Crystal & Symmetry & Case & Functional & Calculated minimum direct band gap [eV] & lab value \\
\hline
Ba1 O6 Sr1 Zr2 & Amm2 & constrained to the BaSrTi$_{2}$O$_{6}$ lattice & DFT-PBE & 3.487 & - \\
silica & Cc & under uniaxial strain of -1.2% in the [010] direction & HSE06@PBE & 7.563 & unstrained SiO2 (P42/mnm): optical gap 8.75 eV (single crystal, 290 K, optical absorption threshold) \\
rutile MgF2 & P42/mnm & +1% biaxial strain in the (001) plane & GW (G0W0@PBE) & 11.06 & unstrained MgF2 (P42/mnm): band gap 12.2 eV \\
Al1 In1 N2 & Cm & under biaxial strain of +2.4% in the (100) plane & DFT-PBEsol & 0.999 & Al0.5In0.5N (alloy, wurtzite, P63mc): optical gap 2.56 eV (film, sputtered on sapphire, degenerate n-type 10^20-10^21 cm-3, Burstein-Moss shifted) \\
Ge5 N8 Si1 & I-4 & under biaxial strain of -0.5% in the (001) plane & DFT-PBEsol & 2.218 & - \\
Al1 As3 In2 & P3m1 & - & HSE06+D3(BJ) & 0.764 & - \\
Hf1 O8 Ti3 & C2/m & under biaxial strain of +3% in the (100) plane & GW (G0W0@PBE) & 3.334 & - \\
luzonite-type InGa$_{3}$P$_{4}$ & - & - & DFT-PBEsol & 1.169 & - \\
Hf1 O6 Sn1 Sr2 & P4/m & - & DFT-r2SCAN & 4.787 & - \\
N2 O1 Si1 Ti1 & Cc & under uniaxial strain of +0.5% in the [001] direction & DFT-PBEsol & 2.507 & - \\
Li1 Se1 Te1 Y1 & P3m1 & - & DFT-HSE06 & 2.676 & - \\
Al2 P1 Sb1 & R3m & under biaxial strain of -0.5% in the (10-10) plane & DFT-HSE06 & 1.107 & - \\
Cu2O & Pn-3m & +3% uniaxial strain along [111] & PBE0 & 2.565 & unstrained Cu2O (cuprite, Pn-3m): band gap 2.1 eV \\
HfWO5 & I4mm & - & HSE06@PBE & 3.280 & - \\
strontium titanate & Amm2 & under biaxial strain of +1% in the (010) plane & HSEsol & 3.983 & unstrained SrTiO3 (cubic perovskite): smallest direct gap 3.75 eV (Γ-Γ) \\
phosgenite-type Pb$_{2}$CO$_{3}$Br$_{2}$ & - & at a pressure of 2.5 GPa & HSE06@PBE & 3.714 & - \\
Cd1 Pb5 Te6 & C2/m & under uniaxial strain of +1% in the [100] direction & HSE06@PBE & 1.306 & - \\
silicon carbide & R-3m & - & GFN1-xTB (tight binding) & 1.800 & SiC (cubic, F-43m): smallest direct gap 6.0 eV (300 K) \\
Pt1 Se4 Sn1 & - & 2D sheet, strained +0.5% along both in-plane axes & HSE06@PBE & 1.881 & - \\
Cd2 Mg1 Se1 Te2 & P3m1 & - & WC & 0.386 & - \\
Ge3 Si5 & Cm & at a pressure of 4 GPa & DFT (LDA) & 0.387 & - \\
Hf₂NaO₆Sc & #25 & on the lattice of NaLuHf2O6 & DFT (LDA) & 3.394 & - \\
Cd2 Se1 Te2 Zn1 & P3m1 & - & DFT-PBE & 0.404 & - \\
GaSe & - & sheet, +1% uniaxial strain along a shortest lattice vector, other dimensions held & DFT-PBE & 1.803 & - \\